Computed values

GaAl6As6Sb [R3m], -1.5% biaxial strain in the (0001) plane, other dimensions held by PBE → elastic strain energy 5.664 meV per atom, avg. in-plane stress (+ = tension) -2.514 GPa
w-AlN, +3.6% uniaxial strain along [11-20], other dimensions held by GW (G0W0@PBE) → calculated direct gap E_g,dir 5.034 eV [measured: unstrained AlN (2H, P63mc): band gap 6.2 eV (300 K)]
trigonal Mg₃As₂ by r²SCAN → bulk modulus B 59 GPa
AlB2N3 [P3m1] by WC (remark: doubtful: it includes the strain energy of another functional's geometry) → formation energy per atom -0.69 eV atom⁻¹
MoRuN₂ [P6₃/mmc] by PBEsol → a-axis lattice constant 2.850 Å, unit cell dimension c 11.06 Å, mass density 9.607 g/cm^3, average nearest-neighbor distance 2.129 Å
TiNbAlC [P3̄m1], +2.4% uniaxial strain along [0001] by r²SCAN → a-axis lattice constant 3.064 Å, unit cell dimension c 14.20 Å, mass density 5.173 g/cm^3, average nearest-neighbor distance 2.340 Å, shortest center-to-vertex distance in the Ti coordination polyhedron 2.115 Å, distance from Ti to its farthest first-shell neighbor 2.115 Å
Au₃Bi₂PS₆ [P3̄m1] by PBE+D3(BJ) (remark: doubtful: it includes the strain energy of another functional's geometry) → formation energy per atom -0.07 eV atom⁻¹
Al4AsP3 [P-43m] by PBEsol → bulk modulus B 83 GPa
InGa₂AsSb₂ [Cm], +2.4% uniaxial strain along [100] by PBEsol → a-axis lattice constant 14.68 Å, b lattice parameter 4.303 Å, unit cell dimension c 12.13 Å, mass density 5.506 g/cm^3, average nearest-neighbor distance 2.578 Å, shortest center-to-vertex distance in the Sb coordination polyhedron 2.624 Å
layered LiCoO₂, +2% biaxial strain in the (0001) plane by vdW-DF2 → V/N 9.0 A^3/atom [measured: unstrained LiCoO2 (R-3m): volume 8.04 Å³/atom (298 K, diffraction)]
AgInCr₂O₈ [I4̄], -0.8% biaxial strain in the (001) plane by PBE (remark: doubtful) → V/N 11.9 A^3/atom
TaRuZn2 [Fm-3m] by WC → near-Fermi-level density of states (DOS, window half-width ≈ 0.2 eV) 0.433 states/eV per atom, mean magnitude of the group velocity on the Fermi surface 4.929 10⁵ m/s